With r2SCAN, we obtain for KBaLaTiO5 in P4/n a formation energy of -3.08 eV per atom.
With r2SCAN, we obtain for GdAu3 in Pmmn a maximum local magnetic moment of 7.06 Bohr magnetons, a magnetisation μ0M of 0.00 T, a magnitude of the spin polarisation of the Fermi-level density of states of 0.0 % and an energy advantage of parallel spin alignment over the best alternative arrangement of -4 meV per magnetic atom.
Calculations on BaAuTeF in Cmme with r2SCAN+rVV10 yield a calculated density of 7.73 g/cm^3 and an E_coh of 4.49 eV per atom.
In experiments on CuFeO2 (R-3m), the volume is 11.41 Å³/atom (diffraction). Calculations on rhombohedral copper(I) ferrite with r2SCAN yield a mean atomic volume of 11.3 Å³/atom.
Calculations on tetragonal Li2ZnCl4 (lithium zinc chloride) in I-4 with r2SCAN yield a r2SCAN high-frequency relative permittivity of 2.58.
With r2SCAN, we obtain for orthorhombic Ni2MnGe in Pmmn a mean atomic volume of 12.0 Å³/atom.
With r2SCAN, we obtain for CaBiF7 in Cmcm a mean atomic volume of 18.3 Å³/atom.
Experimentally, LiOH (P4/nmm) has a density of 1.45 g/cm³ (298 K) and a cohesive energy of 1111.1 kJ/mol (298.15 K, atomisation enthalpy at 298 K). With r2SCAN+rVV10, we obtain for rhombohedral LiOH (anhydrous lithium hydroxide) in R3m a calculated density of 1.77 g/cm^3 and an E_coh of 3.88 eV per atom.